Simulation summary

We ran optB88-vdW on alpha-MoMnO4 and found that its μ_spin(Mn) is 3.92 μ_B.
In experiments on MnPSe3 (R-3), the ordered moment is 4.666 μB (layered rhombohedral, powder, for Mn, 15 K, neutron magnetic PDF). When rhombohedral MnPSe3 (R-3, rhombohedral) is calculated with optB88-vdW, the μ_spin(Mn) is 4.18 μ_B.
As measured, Mn5Si3 (P63/mcm) has an ordered moment of 2.3 μB (for Mn, the largest of the sites' moments). We ran MS2 on hexagonal Mn5Si3 (P63/mcm) and found that its μ_spin(Mn) is 3.14 μ_B.
When triclinic K2Mn(SO4)2·2H2O (P-1, triclinic) is calculated with GGA-PBEsol, the μ_spin(Mn) is 4.13 μ_B.
Experiment gives MnB2 (P6/mmm) an ordered moment of 2.6 μB (for Mn, by neutron diffraction). When AlB2-type MnB2 (P6/mmm, hexagonal) is calculated with r2SCAN+D4, the μ_spin(Mn) is 2.85 μ_B.
When MnSO4 (Cmcm) is measured, the ordered moment is 4.8 μB (orthorhombic, for Mn, 4.2 K). When orthorhombic MnSO4 (Cmcm, orthorhombic) is calculated with vdW-DF-cx, the μ_spin(Mn) is 4.11 μ_B.
Experiment gives Fe2MnO4 (Fd-3m) an ordered moment of 4.6 μB (spinel, powder, for Mn, 4.2 K, mean over tetrahedral A site, about 81% Mn, rest Fe, neutron diffraction) and an ordered moment of 4.6 μB (spinel, powder, for Fe, 4.2 K, mean over octahedral B site, mostly Fe, some Mn, neutron diffraction). We ran PBE0 on spinel Fe2MnO4 and found that its μ_spin(Mn) is 3.96 μ_B and its μ_spin(Fe) is 4.03 μ_B.
We ran r2SCANh on triclinic MnCu6La4S10 (P-1, triclinic) and found that its μ_spin(Mn) is 4.42 μ_B.